Computed values

formula  symmetry  system  experimental value  method  remark  result
ordered SrS0.2Se0.8  I4/mmm  at 3 GPa  -  DFT-PBEsol  -  static dielectric constant 10.8
HfMo2SiC4  P3m1  -  -  DFT-HSE06  -  bulk modulus K 212 GPa
RbNa2CuO2  Pnnm  -  -  LDA+U  -  me* 0.71 m₀
YCd2AsO6  R3  -  -  evGW0@r2SCAN  -  computed Eg^dir 3.870 eV
yttrium aluminum silicide (Y2AlSi2)  Immm  -  -  DFT (LDA)  -  density of electronic states g(E) within roughly 0.2 eV on either side of the Fermi level 0.496 states/eV per atom
copper cadmium indium selenide (CuCd2InSe4)  Cm  +2% biaxial strain in the (010) plane, other dimensions held  unstrained CuCd2InSe4 (alloy, F-43m): band gap = 1.05 eV  DFT-HSE06  -  computed band gap 0.58 eV
intermetallic Rh3Al  I4/mmm  -  -  MS-PBEl  -  computed band gap 0.00 eV
BaCa3Pb8  R32  -  -  PET-MAD-S 1.6 (machine-learned potential)  -  enthalpy of formation -0.26 eV/atom
intermetallic BaLiSn  P63/mmc  -  -  MACE-MPA-0 (machine-learned potential)  -  enthalpy of formation -0.46 eV/atom
Cd3SnS3Te  R3m  -  -  DFT-r2SCAN  -  average volume per atom 28.4 Å3/atom
intermetallic CaMg2Cd3  P4/mmm  -  -  DFT (LDA)  doubtful: it includes the strain energy of another functional's geometry  enthalpy of formation -0.22 eV/atom
intermetallic NiCuSn4  P4/mmm  +1.2% shear strain between [110] and [001]  -  rSCAN  -  computed band gap 0.00 eV
Ta2BeCo3  R-3m  -  -  OFR2  -  enthalpy of formation -0.28 eV/atom
intermetallic Mg4YSc3Ir2  Amm2  -  -  DFT-PBEsol  -  density of electronic states g(E) within roughly 0.2 eV on either side of the Fermi level 0.523 states/eV per atom
intermetallic LiRh2Sn  Fm-3m  -  -  PBEsol+SOC  -  density of electronic states g(E) within roughly 0.2 eV on either side of the Fermi level 0.311 states/eV per atom; Fermi-surface average of vF 7.178 10⁵ m/s
beryllium cadmium zinc sulfide (Be3Cd2Zn2S7)  R3m  -  -  DFT-r2SCAN  -  volumetric mass density 3.829 g/cm³; mean nearest-neighbour distance 2.217 Å; cell length a 3.728 Å; c lattice constant 65.63 Å; mean distance between the S site and its first-shell neighbors 2.270 Å